Calculations on HfMnIr2Co2Ga2 (P-4m2) with r2SCAN yield a magnetic moment per atom of 0.65 μB per atom. With PBEsol, we obtain for tetragonal MnPt7 (I4/mmm) (ε_[001] = +0.75%, uniaxial) a magnetic moment per atom of 0.00 μB per atom. With LDA, we obtain for cubic plutonium monosilicide (Fm-3m) (remark: not the ground state) a magnetic moment per atom of 2.31 μB per atom. Experimentally, PuSi (Pnma) has a saturation moment per atom of 0.165 μB (saturation magnetisation). Calculations on monoclinic Co2CrCuO4 (C2/m) (+0.8% (001) biaxial strain) with PBEsol yield a magnetic moment per atom of 0.53 μB per atom. Calculations on tetragonal Ag4FeHf5 (P4/mmm) with MS-B86bl yield a magnetic moment per atom of 0.06 μB per atom. Calculations on La2Co4GeSb3 (P-4m2) with PBEsol yield a magnetic moment per atom of 0.15 μB per atom. Calculations on monoclinic GdIn4 (P2_1/m) with r2SCAN yield a magnetic moment per atom of 1.46 μB per atom. Calculations on cubic copper(II) aluminate (Fd-3m) (+1% strain along [001], no Poisson relaxation) with MVS yield a magnetic moment per atom of 0.14 μB per atom. With MS-PBEl, we obtain for D019 Co3W (P6_3/mmc) a magnetic moment per atom of 0.31 μB per atom. Calculations on FeSi5 (I4/mcm) (on the lattice of FeGa5) with HSE12 yield a magnetic moment per atom of 0.40 μB per atom. With r2SCAN, we obtain for cubic Fe11Ir4Mn (Pm-3m) (-1.6% (001) biaxial strain) a magnetic moment per atom of 2.44 μB per atom. Calculations on orthorhombic CdO10V4 (Amm2) (ε_[001] = +0.75%, uniaxial) with HSE12 yield a magnetic moment per atom of 0.13 μB per atom. With rev-vdW-DF2+SOC, we obtain for hexagonal vanadium(IV) telluride (P6_3mc) (P = 2 GPa) (remark: doubtful) a magnetic moment per atom of 0.21 μB per atom. Calculations on monoclinic Co3Hf2Ni4 (C2/m) (-2.4% (010) biaxial strain) with r2SCAN yield a magnetic moment per atom of 0.47 μB per atom. Calculations on tetragonal AsMnOSc (P4/nmm) (↑↑↓↓ spin order) with PBEsol yield a magnetic moment per atom of 0.00 μB per atom. Calculations on UCu2P2 (P-3m1) (+1.5% biaxial strain in the (10-10) plane) with PBEsol+SOC yield a magnetic moment per atom of 0.35 μB per atom. Calculations on trigonal CoCu3Pt4 (P3m1) with PBEsol yield a magnetic moment per atom of 0.31 μB per atom. With HSE06, we obtain for tetragonal Br5ClCrCs2 (I4mm) (+1.2% (001) biaxial strain) a magnetic moment per atom of 0.22 μB per atom. With PBEsol, we obtain for cubic LiMnRu2 (Fm-3m) (remark: not the ground state) a magnetic moment per atom of 0.14 μB per atom. With LDA, we obtain for orthorhombic IrMnRhV (Pmmm) (+1.5% (001) biaxial strain) a magnetic moment per atom of 0.33 μB per atom. Calculations on tetragonal Fe2S6Te (P4_2/mnm) (P = 10 GPa) with r2SCAN yield a magnetic moment per atom of 0.41 μB per atom. With PBEsol+SOC, we obtain for trigonal IrO6PRb (P312) a magnetic moment per atom of 0.09 μB per atom. Calculations on hexagonal Co3Ru (P-6m2) with r2SCAN+rVV10 yield a magnetic moment per atom of 1.29 μB per atom. Calculations on monoclinic Fe3H8O12P2 (P2_1/c) with HSE06 yield a magnetic moment per atom of 0.48 μB per atom.